crystal & symmetry & system & measured & theory & remark & result \\
\hline
BaYAgS2Se & Cmcm & Sb substituting for Se (Sb(Se)), 1 in 6 & - & LMBJ & - & computed maximum bandgap in the neighbourhood of the Fermi energy 1.286 eV; computed E_LUMO − E_HOMO 0.000 eV \\
Ga2Al5N7 & Imm2 & O substituting for N (O(N)) (site 2 of 4), 14.3% O & - & TASK & doubtful: the cells may differ in a second way, such as a distortion that only some of them made, so their differences needn't come from the stated change & computed maximum bandgap in the neighbourhood of the Fermi energy 3.466 eV; computed E_LUMO − E_HOMO 0.000 eV \\
HgZn5S4Te2 & R3 & neutral Hg-on-S antisite defect (Hg(S)) (site 1 of 2), 24-atom cell & - & DFT-LDA & - & computed maximum bandgap in the neighbourhood of the Fermi energy 0.571 eV; computed E_LUMO − E_HOMO 0.571 eV \\
tetragonal SiS2 & I-42d & Fe substituting for Si, 25% Fe & - & CAM-B3LYP & doubtful & computed maximum bandgap in the neighbourhood of the Fermi energy 2.981 eV \\
Ba5Ta4O15 & P-3m1 & Cu substituting for Ta (3-fold site), 1 in 4 & undoped Ba5Ta4O15 (P-3m1): band gap 3.98 eV (powder, UV-vis diffuse reflectance) & DD-r2SCANH & - & computed maximum bandgap in the neighbourhood of the Fermi energy 3.092 eV; computed E_LUMO − E_HOMO 2.011 eV \\
hexagonal perovskite Ba5Nb4O15 & - & - & band gap 3.85 eV (layered perovskite) & DFT (PBEsol) & - & computed maximum bandgap in the neighbourhood of the Fermi energy 2.752 eV; computed E_LUMO − E_HOMO 2.752 eV \\
ZnO2 & Pa-3 & W substituting for Zn (W(Zn)), 1 in 8 & ZnO2 (Pa-3): band gap 4.6 eV (nanostructure, optical absorption) & PBE0 & - & computed maximum bandgap in the neighbourhood of the Fermi energy 3.256 eV; computed E_LUMO − E_HOMO 3.256 eV \\
sinoite (Si2N2O) & - & - & - & r2SCANh & - & computed maximum bandgap in the neighbourhood of the Fermi energy 6.438 eV; computed E_LUMO − E_HOMO 6.438 eV \\
InGa4AlAs6 & Pm & neutral Ga-on-Al antisite, 48-atom cell & - & r2SCAN+D3(BJ) & - & computed maximum bandgap in the neighbourhood of the Fermi energy 0.867 eV; computed E_LUMO − E_HOMO 0.867 eV \\
La2PbSnO6 & R3 & N substituting for O (3-fold site), 1 in 24 & - & B3LYP & - & computed maximum bandgap in the neighbourhood of the Fermi energy 2.138 eV; computed E_LUMO − E_HOMO 1.671 eV; cell spin magnetic moment 1 Bohr magnetons; largest atomic spin magnetic moment 0.267 Bohr magnetons \\
chalcopyrite ZnSnAs2 & I-42d & - & band gap 0.7 eV (polycrystal, thermal gap from Arrhenius slope of high-temperature conductivity) & hybrid DFT (HSE06) & - & computed maximum bandgap in the neighbourhood of the Fermi energy 0.695 eV; computed E_LUMO − E_HOMO 0.695 eV \\
SrPbHf2O6 & Amm2 & Au substituting for Pb (Au(Pb)), 1 in 4 & - & DFT-LDA & doubtful & computed maximum bandgap in the neighbourhood of the Fermi energy 2.078 eV \\
ferroelectric RbH2PO4 & Fdd2 & - & - & DFT (r2SCAN) & - & computed maximum bandgap in the neighbourhood of the Fermi energy 6.033 eV; computed E_LUMO − E_HOMO 6.033 eV \\
Cs3GeF7 & P4/mbm & Sb substituting for Ge (Sb(Ge)), 1 in 4 & - & hybrid DFT (HSE06) & - & computed maximum bandgap in the neighbourhood of the Fermi energy 2.636 eV; computed E_LUMO − E_HOMO 1.693 eV; cell spin magnetic moment 1 Bohr magnetons; largest atomic spin magnetic moment 0.231 Bohr magnetons \\
K2YSbS4 & P2/m & - & - & hybrid DFT (HSE06) & - & computed maximum bandgap in the neighbourhood of the Fermi energy 2.212 eV; computed E_LUMO − E_HOMO 2.212 eV \\
wurtz-stannite Ag2CdSiS4 & - & Nb substituting for Ag (Nb(Ag)), 1 in 8 & undoped Ag2CdSiS4 (Pmn21): band gap 2.56 eV (powder, diffuse reflectance) & r2SCAN+D3(BJ)-ATM & - & computed maximum bandgap in the neighbourhood of the Fermi energy 0.656 eV; computed E_LUMO − E_HOMO 0.000 eV \\
Ag2ZnSiO4 & Pc & Be substituting for Zn (Be(Zn)), 1 in 4 & - & hybrid DFT (HSE06) & - & computed maximum bandgap in the neighbourhood of the Fermi energy 2.255 eV; computed E_LUMO − E_HOMO 2.255 eV \\
IrGeSe & P-1 & Te substituting for Se (Te(Se)), 1 in 12 & - & hybrid DFT (HSE06) & - & computed maximum bandgap in the neighbourhood of the Fermi energy 1.420 eV; computed E_LUMO − E_HOMO 1.420 eV \\
ordered Cd0.125Zn0.875S0.75Te0.25 & Cm & - & - & DSH & - & computed maximum bandgap in the neighbourhood of the Fermi energy 2.180 eV; computed E_LUMO − E_HOMO 2.180 eV \\
ordered HgGeP1.5As0.5 & C2 & Se substituting for P (Se(P)) (site 2 of 2), 1 in 12 & - & hybrid DFT (HSE06) & - & computed maximum bandgap in the neighbourhood of the Fermi energy 0.311 eV; computed E_LUMO − E_HOMO 0.000 eV \\
NaTePO5 & P-1 & S substituting for O (S(O)) (site 5 of 5), 1 in 20 & undoped NaTePO5 (P-1): band gap 3.83 eV (powder, 298 K, UV-vis-NIR diffuse reflectance) & DFT (r2SCAN) & - & computed maximum bandgap in the neighbourhood of the Fermi energy 3.657 eV; computed E_LUMO − E_HOMO 3.657 eV \\
ordered CdSiP1.5As0.5 & C2 & Sn substituting for Si (Sn(Si)), 12.5% Sn & - & DFT (r2SCAN) & - & computed maximum bandgap in the neighbourhood of the Fermi energy 1.544 eV; computed E_LUMO − E_HOMO 1.544 eV \\
ordered Ba0.5Sr0.5Al2O4 & Imm2 & neutral O vacancy defect (Vac(O)) (site 1 of 3), 28-atom cell & - & RS-DDH & - & computed maximum bandgap in the neighbourhood of the Fermi energy 5.623 eV; computed E_LUMO − E_HOMO 5.623 eV \\
La3YO6 & P-6m2 & neutral La vacancy defect (Vac(La)) (site 2 of 3), 30-atom cell & - & hybrid DFT (HSE06) & - & computed maximum bandgap in the neighbourhood of the Fermi energy 2.990 eV; computed E_LUMO − E_HOMO 0.000 eV; cell spin magnetic moment 3 Bohr magnetons; largest atomic spin magnetic moment 0.381 Bohr magnetons \\
perovskite YGaO3 & - & Cd substituting for Ga (Cd(Ga)), 1 in 8 & - & DD-PBE0 & - & computed maximum bandgap in the neighbourhood of the Fermi energy 4.257 eV; computed E_LUMO − E_HOMO 1.284 eV; cell spin magnetic moment 1 Bohr magnetons; largest atomic spin magnetic moment 0.224 Bohr magnetons \\
AgNCO & Cmcm & neutral interstitial Ag (Ag(i)), 32-atom cell & undoped AgNCO (Cmcm): optical gap 4.0 eV (optical) & DFT-LDA & - & computed maximum bandgap in the neighbourhood of the Fermi energy 1.484 eV; computed E_LUMO − E_HOMO 0.000 eV \\
ordered Ga0.75Al0.25N & Fmm2 & neutral O interstitial (O(i)), 32-atom cell & Ga0.75Al0.25N (alloy, P63mc): band gap 3.95 eV (film, 106 nm, 300 K, spectroscopic ellipsometry) & hybrid DFT (HSE06) & - & computed maximum bandgap in the neighbourhood of the Fermi energy 3.286 eV; computed E_LUMO − E_HOMO 3.286 eV \\
ZrBrCl & - & neutral Br-on-Cl antisite defect (Br(Cl)) in a sheet, 36-atom cell & - & HISS & - & computed maximum bandgap in the neighbourhood of the Fermi energy 1.624 eV; computed E_LUMO − E_HOMO 1.624 eV \\
BaLa2Te4 & Cmcm & Sb substituting for Te (next to 2 Ba and 2 La), 1 in 16 & - & hybrid DFT (HSE06) & - & computed maximum bandgap in the neighbourhood of the Fermi energy 0.854 eV; computed E_LUMO − E_HOMO 0.854 eV; cell spin magnetic moment 1 Bohr magnetons; largest atomic spin magnetic moment 0.505 Bohr magnetons \\
zircon ScVO4 & - & - & optical gap 3.49 eV (77 K, lowest band of the luminescence excitation spectrum) & DFT (r2SCAN) & - & computed maximum bandgap in the neighbourhood of the Fermi energy 3.017 eV; computed E_LUMO − E_HOMO 3.017 eV \\
BaWN3 & P1 & - & - & optPBE-vdW & - & computed maximum bandgap in the neighbourhood of the Fermi energy 0.923 eV; computed E_LUMO − E_HOMO 0.923 eV \\
GeS & - & N substituting for S (N(S)) in a sheet, 3.7% N & - & hybrid DFT (HSE06) & doubtful: a missing or small moment may come from starting with too little spin, or none & computed maximum bandgap in the neighbourhood of the Fermi energy 2.509 eV; computed E_LUMO − E_HOMO 0.000 eV \\